AlIn₂N₅Sc₂ [R-3m] by LDA -> theoretical direct band gap 1.807 eV
spinel cadmium aluminate [Fd-3m] by GW (G₀W₀@HSE06) -> theoretical direct band gap 5.346 eV
AlGa₂P₂Sb [I-4m2], at 3 GPa by HSEsol -> theoretical direct band gap 1.275 eV
wurtzite boron phosphide [P6₃mc] by LDA -> theoretical direct band gap 2.744 eV; vs lab value: BP (F-43m): smallest direct gap = 4.25 eV (film, photo- and electroreflectance)
AsCu₃S₄ [P-43m], +3% biaxial strain in the (111) plane by HSE06 (remark: doubtful) -> theoretical direct band gap 0.752 eV; vs lab value: unstrained AsCu3S4 (Pmn21): smallest direct gap = 1.44 eV (optical and photocurrent spectra)
GaN₃Sc₂ [C2/c] by evGW0@r2SCAN -> theoretical direct band gap 2.640 eV
Li₂RbSb [R-3m] by LDA -> theoretical direct band gap 0.393 eV
LiNOTi [P-6m2], on the lattice of LiZrNO by MS2 -> theoretical direct band gap 0.716 eV
Ag₂CdO₄ [I4₁/a] by N12 -> theoretical direct band gap 0.890 eV
AlBaGaSe₄ [P4/nbm], +1.5% biaxial strain in the (001) plane by HSE06 -> theoretical direct band gap 3.186 eV, E_strain 2.208 meV atom⁻¹, half-trace of the in-plane stress tensor (compression negative) 0.781 GPa
ordered AlAs₀.₈Sb₀.₂ [R3m] by revTPSS -> theoretical direct band gap 1.033 eV
Be₃SeTe₄Zn₂ [R3m], -1.5% uniaxial strain along [11-20] by r2SCANh -> theoretical direct band gap 2.200 eV
wurtzite beryllium telluride, +2.4% biaxial strain in the (0001) plane by N12-SX -> theoretical direct band gap 3.170 eV; vs lab value: unstrained BeTe (F-43m): smallest direct gap = 4.2 eV
stannite silver zinc tin sulfide, +0.5% biaxial strain in the (001) plane by evGW@r2SCAN -> theoretical direct band gap 1.400 eV
chalcopyrite silver gallium telluride, -1.5% uniaxial strain along [110] by evGW@r2SCAN -> theoretical direct band gap 1.328 eV; vs lab value: unstrained AgGaTe2 (I-42d): band gap = 1.36 eV
Ge₃Si₁₁ [R3m] by HSE06 -> theoretical direct band gap 1.955 eV